Calculated properties

DFT-r2SCAN predicts that LaCo$_{4}$Ni in Cmmm (remark: doubtful: it includes the strain energy of another functional's geometry) has a formation energy per atom of -0.04 eV atom⁻¹. rVV10 gives a freestanding sheet of V$_{2}$Cl$_{2}$FBr$_{3}$ (remark: doubtful: it includes the strain energy of another functional's geometry) an enthalpy of mixing from the two-dimensional end members V$_{2}$Cl$_{3}$Br$_{3}$ and V$_{2}$F$_{3}$Br$_{3}$ of the same structure type of -13.38 meV/atom. DFT-PBE gives the (100) face of Ag$_{3}$In in C2/m (slab thickness = 15.1 Å) a surface energy of 0.56 J m⁻². DFT (LDA) predicts that TaNbWC$_{3}$ in I4mm has a mean density of states in a window of roughly ±0.2 eV centred on E$_{F}$ of 0.378 states/eV per atom. DFT (LDA) gives the (11-20) surface of In4AlP3As2 in R3m (4.1 Å film) a nearest-neighbor distance averaged over all atoms of 2.441 Å, a vertical distance between the film's topmost and bottommost nuclei of 2.835 Å and a minimum distance between any two atoms of 2.287 Å. RPBE predicts that the (001) face of zabuyelite (lithium carbonate) in C2/c (slab thickness = 5.8 Å) has an ionization potential of 5.80 eV. DFT-PBEsol predicts that a phosphorus-on-carbon substitution (site 1 of 2) in ε-tungsten semicarbide (on 1 of 9 sublattice sites) (remark: doubtful: it includes the strain energy of another functional's geometry) has a substitution energy E$_{sub}$ of 2.78 eV. HSE06@PBE gives the (100) face of HInO$_{2}$ in Pmn2$_{1}$ (slab thickness = 10.0 Å) a calculated energy gap of 3.04 eV. In the lab, HInO2 (Pmn21) shows an optical gap of 3.7 eV (at an unstated temperature, by diffuse reflectance, on a powder). DFT-PBE gives a slab model of the (010) surface of PdNiSi$_{2}$ (thickness ≈ 11 Å, indices referred to the ordered cell, Sn substituted for the outermost Si) a work function Φ of 4.22 eV. DFT-PBEsol predicts that B2 NiMn has a volume per atom of 11.8 Å³ per atom. Measurements on it find a volume of 13.23 Å³/atom (diffraction). SevenNet-l3i5 (machine-learned potential) predicts that Al$_{2}$CTe in R3m has a volume per atom of 18.5 Å³ per atom. DFT-PBEsol predicts that TiW in Pm$\bar{3}$m has a mean density of states in a window of roughly ±0.4 eV centred on E$_{F}$ of 1.427 states/eV per atom. AM05 predicts that a neutral vacancy on the carbon sublattice (next to 3 Si and 1 Ti) in TiSiC$_{2}$ in P3m1 (biaxially strained by -1.5% in the (0001) plane (ordered-cell indices), supercell of 32 atoms, chemical potentials of the pure elements) (remark: doubtful: it includes the strain energy of another functional's geometry) has a formation energy of 1.78 eV. DFT-PBE gives the (10$\bar{1}$0) face of hcp zinc (slab thickness = 6.8 Å) a surface energy of 0.64 J m⁻². When Zn (P63/mmc) is measured, the mean surface energy is 0.83 J/m² (solid at melting point). DFT-PBEsol predicts that the (010) face of In$_{2}$Al$_{2}$N$_{3}$P in Cm (slab thickness = 7.0 Å) has an electron affinity (EA) of 4.41 eV. DFT-PBEsol predicts that ZrTiTaN$_{3}$ in P3m1 has a mean density of states in a window of roughly ±0.4 eV centred on E$_{F}$ of 0.381 states/eV per atom.